First-principles data

crystal  symmetry  system  lab value  functional  remark  result
fluorite CdF2  -  -  refractive index = 1.56 (at 589 nm, 298 K)  HSE06+D3  of the electrons alone, at long wavelengths  refractive index n 1.59; linear birefringence 0.000
B20 CoSi  P2_13  -  -  r2SCAN  -  average volume per atom 10 Å³/atom
rutile MgF2  -  structure from r2SCAN relaxation  band gap = 12.0 eV  r²SCAN with independent particles and G0W0's gap, where absorption reaches 1 per μm  -  calculated optical gap 12.89 eV
columbite MgNb2O6  -  -  static permittivity = 21.7 (powder, microwave dielectric measurement)  BLYP  -  static relative permittivity 25
Li(H2SeO3)(HSeO3)  Pc  -  formation enthalpy = -1371.7 kJ/mol (single crystal, 298.15 K, solution calorimetry)  PBEsol  -  enthalpy of formation -1.1 eV/atom
rutile SnO2  P42/mnm  on the r2SCAN structure  bulk modulus = 203 GPa (polycrystal, 293 K, adiabatic)  AFQMC, under hydrostatic pressure  in a supercell of 12 atoms, carried to the infinite crystal by the RPA  bulk elastic modulus 212 GPa
alamosite (PbSiO3)  -  -  formation enthalpy = -273.83 kcal/mol (alamosite)  RPBE  -  enthalpy of formation -2.0 eV/atom
A15 Zr3Au  -  -  volume = 20.64 Å³/atom (diffraction)  RPBE  -  average volume per atom 22 Å³/atom